Simulation summary

Q: What does rigid-ion Morse (force field) give for AlScO3 in R3?
A: The atomic volume is 10.1 Å³/atom.
Experiment gives AlScO3 (Pnma) a volume of 9.30 Å³/atom (293 K, diffraction).

Task: estimate the DFT-PBEsol result for ordered K0.5Li0.5HO in P-4m2.
Answer: lattice constant a 4.680 Å, lattice constant c 3.085 Å, mass per unit volume 1.967 g/cc and mean nearest-neighbour distance 1.484 Å

Task: estimate the DFT (r2SCAN) result for GaSb4As5 in Cm (remark: doubtful).
Answer: electron band mass 0.58 m0

Q: What does PET-OMat-S (machine-learned potential) give for NiPtCo in I4mm (remark: without LO-TO splitting)?
A: The top zone-centre optical mode is 257 cm^-1.